Benchmark for Mn4Al11 (P-1)

Volume
- calculated, PET-OMat-S (machine-learned potential): 14.04 Å³/atom
- calculated, r2SCAN: 14.22 Å³/atom
- calculated, PBE: 14.04 Å³/atom
- calculated, PBEsol: 13.7 Å³/atom
- expt.: 14.45 Å³/atom (diffraction)

Formation energy
- calculated, r2SCAN: -0.222 eV/atom
- calculated, PBEsol: -0.255 eV/atom
- calculated, PBE: -0.259 eV/atom
- expt.: -318.1 kJ/mol, or -0.2198 eV/atom (formation enthalpy)